Calculated properties

formula, space group, system, method, remark, result, measured
Ag3NO3Se, R3c, "Sb substituting for Ag, 1 in 12", DFT-HSE06, doubtful, theoretical widest band gap in the vicinity of the Fermi level 1.174 eV, -
kesterite-type CZTSe, -, -, AK13, -, theoretical widest band gap in the vicinity of the Fermi level 0.398 eV; theoretical HOMO-LUMO gap 0.398 eV, band gap 1.0 eV (tetragonal)
BiBr6CsLi2, "R-3, No. 148", -, DFT-r2SCAN, -, theoretical widest band gap in the vicinity of the Fermi level 3.790 eV; theoretical HOMO-LUMO gap 3.790 eV, -
silver pyrosulfate, "P-1, No. 2", "Se incorporated on the O sublattice (site 4 of 7), with 3.57% selenium", DSH, -, theoretical widest band gap in the vicinity of the Fermi level 5.204 eV; theoretical HOMO-LUMO gap 5.204 eV, -
LuAG (LuAG), -, "Ti incorporated on the Lu sublattice, 1 of 12 replaced", DFT-HSE06, -, theoretical widest band gap in the vicinity of the Fermi level 3.273 eV; theoretical HOMO-LUMO gap 3.273 eV; total spin moment ms of the cell 1 μB; highest spin magnetic moment among all atomic sites 0.835 μB, "undoped Lu3Al5O12 (Ia-3d): optical gap 7.28 eV (8 K, host exciton peak)"
Na2TlBiI6, R3, "neutral Tl-on-Na antisite (site 2 of 2), 30-atom cell", MVS, -, theoretical widest band gap in the vicinity of the Fermi level 2.608 eV; theoretical HOMO-LUMO gap 2.608 eV, -
AsCdGeP, "Cc, No. 9", "S incorporated on the P sublattice, 1 of 8 replaced", DFT-HSE06, -, theoretical widest band gap in the vicinity of the Fermi level 0.701 eV; theoretical HOMO-LUMO gap 0.000 eV, -
ordered CdS0.2Se0.8, "I-4, No. 82", "neutral Cu interstitial defect, cell size N_atoms = 30", DFT-HSE06, -, theoretical widest band gap in the vicinity of the Fermi level 1.321 eV; theoretical HOMO-LUMO gap 0.000 eV, -
delafossite CuO2Sc, "R-3m, No. 166", -, HISS, -, theoretical widest band gap in the vicinity of the Fermi level 4.281 eV; theoretical HOMO-LUMO gap 4.281 eV, "optical gap 3.88 eV (3-layer polytype, powder, UV-vis absorption spectra)"
SeTe2, "R3m, No. 160", "P incorporated on the Se sublattice, 1 of 16 replaced", HLE17, -, theoretical widest band gap in the vicinity of the Fermi level 0.663 eV; theoretical HOMO-LUMO gap 0.000 eV, -
As3Be2PSn2, "C2, No. 5", -, DFT-r2SCAN, -, theoretical widest band gap in the vicinity of the Fermi level 0.994 eV; theoretical HOMO-LUMO gap 0.994 eV, -
chalcopyrite-type CuN2P, -, "In incorporated on the Cu sublattice, with 25% indium", DFT (LDA), doubtful, theoretical widest band gap in the vicinity of the Fermi level 0.539 eV, -
silica, "C2, No. 5", -, WC, -, theoretical widest band gap in the vicinity of the Fermi level 5.860 eV; theoretical HOMO-LUMO gap 5.860 eV, "SiO2 (quartz, P3121): band gap 9.0 eV (approximate)"
AuLi5O4, "C2/m, No. 12", "S incorporated on the O sublattice, 1 of 16 replaced", DFT-HSE06, -, theoretical widest band gap in the vicinity of the Fermi level 3.500 eV; theoretical HOMO-LUMO gap 3.500 eV, -
potassium hexabromotellurate, "P21/c, No. 14", "Cl incorporated on the Br sublattice (site 1 of 3), with 8.33% chlorine", DFT-HSE06, -, theoretical widest band gap in the vicinity of the Fermi level 3.132 eV; theoretical HOMO-LUMO gap 3.132 eV, undoped K2TeBr6 (P21/c): optical gap 2.17 eV (optical)
palmierite-type strontium orthovanadate, -, "Al incorporated on the vanadium sublattice, 1 of 8 replaced", DFT-HSE06, -, theoretical widest band gap in the vicinity of the Fermi level 3.377 eV; theoretical HOMO-LUMO gap 1.530 eV; total spin moment ms of the cell 2 μB; highest spin magnetic moment among all atomic sites 0.540 μB, "undoped Sr3V2O8 (R-3m): band gap 3.45 eV (powder, 295 K, UV-visible diffuse reflectance)"
CuIn2LiSe4, "I-42m, No. 121", "neutral Se vacancy, cell size N_atoms = 32", DFT-HSE06, -, theoretical widest band gap in the vicinity of the Fermi level 0.974 eV; theoretical HOMO-LUMO gap 0.974 eV, "undoped CuIn2LiSe4 (alloy, I-42d): band gap 1.5 eV"
BrSbTe, "C2/m, No. 12", "Bi incorporated on the Te sublattice, 1 of 12 replaced", HSE06+D3(BJ), -, theoretical widest band gap in the vicinity of the Fermi level 0.803 eV; theoretical HOMO-LUMO gap 0.020 eV; total spin moment ms of the cell 0.999 μB; highest spin magnetic moment among all atomic sites 0.173 μB, -
PZT 50/50, "Cm, No. 8", "neutral O vacancy (next to 1 Pb, 1 Ti and 1 Zr), cell size N_atoms = 40", DFT-HSE06, -, theoretical widest band gap in the vicinity of the Fermi level 1.844 eV; theoretical HOMO-LUMO gap 1.844 eV, -
BaWO4, C2/c, "Zn substituting for W, 1 in 4", N12-SX, doubtful, theoretical widest band gap in the vicinity of the Fermi level 2.832 eV, -
chalcopyrite silver aluminum telluride, -, "Zr incorporated on the Al sublattice, 1 of 10 replaced", r²SCAN50, -, theoretical widest band gap in the vicinity of the Fermi level 4.157 eV; theoretical HOMO-LUMO gap 4.157 eV; total spin moment ms of the cell 1 μB; highest spin magnetic moment among all atomic sites 0.715 μB, undoped AgAlTe2 (I-42d): band gap 2.35 eV
Pt2SSe3, -, sheet, DFT-PBEsol, -, theoretical widest band gap in the vicinity of the Fermi level 1.455 eV; theoretical HOMO-LUMO gap 1.455 eV, -
SrAs2S4, P1, "neutral S vacancy (site 3 of 4), 35-atom cell", DD-r²SCANH, -, theoretical widest band gap in the vicinity of the Fermi level 2.542 eV; theoretical HOMO-LUMO gap 2.542 eV, -
BeCdZn2S4, R3m, "neutral Zn-on-Be antisite, 32-atom cell", DFT-HSE06, -, theoretical widest band gap in the vicinity of the Fermi level 2.865 eV; theoretical HOMO-LUMO gap 2.865 eV, -
CuO3Ta, "C2/m, No. 12", "S incorporated on the O sublattice (next to 1 Cu and 2 Ta), with 4.17% sulfur", DFT-PBEsol, -, theoretical widest band gap in the vicinity of the Fermi level 1.421 eV; theoretical HOMO-LUMO gap 1.421 eV, "undoped CuO3Ta (R-3c): band gap 2.23 eV (powder, diffuse reflectance)"
Hg2ZnO3, Cmc21, "neutral O vacancy (2-fold site), 36-atom cell", DFT-HSE06, -, theoretical widest band gap in the vicinity of the Fermi level 1.164 eV; theoretical HOMO-LUMO gap 1.164 eV, -
chalcopyrite zinc silicon phosphide, -, "Ru incorporated on the Si sublattice, with 10% ruthenium", DD-r²SCANH, -, theoretical widest band gap in the vicinity of the Fermi level 1.426 eV; theoretical HOMO-LUMO gap 1.426 eV, "undoped ZnSiP2 (chalcopyrite, I-42d): band gap 2.07 eV (298 K, pseudodirect, possibly indirect)"
Ba3Gd4O9, "R3, No. 146", -, DFT-PBEsol, -, theoretical widest band gap in the vicinity of the Fermi level 2.409 eV; theoretical HOMO-LUMO gap 2.409 eV, -
HfPt2Se8Ti, -, "Ga incorporated on the Pt sublattice (site 1 of 2) in a sheet, 1 of 4 replaced", DFT-HSE06, -, theoretical widest band gap in the vicinity of the Fermi level 1.140 eV; theoretical HOMO-LUMO gap 0.000 eV, -
GaO3V, "P63/mmc, No. 194", "In incorporated on the Ga sublattice, 1 of 8 replaced", r²SCAN0, doubtful, theoretical widest band gap in the vicinity of the Fermi level 3.318 eV; theoretical HOMO-LUMO gap 3.318 eV, -
Sn2TiO4, P42/mbc, -, r²SCAN+D3(BJ)-ATM, -, theoretical widest band gap in the vicinity of the Fermi level 1.196 eV; theoretical HOMO-LUMO gap 1.196 eV, "optical gap 1.5 eV (roughly, the onset of the photovoltage, at an unstated temperature, by surface photovoltage spectroscopy, on a powder)"
MgO8Si2Zn3, "Imm2, No. 44", "Al incorporated on the Mg sublattice, 1 of 4 replaced", DFT-HSE06, -, theoretical widest band gap in the vicinity of the Fermi level 4.035 eV; theoretical HOMO-LUMO gap 0.000 eV, -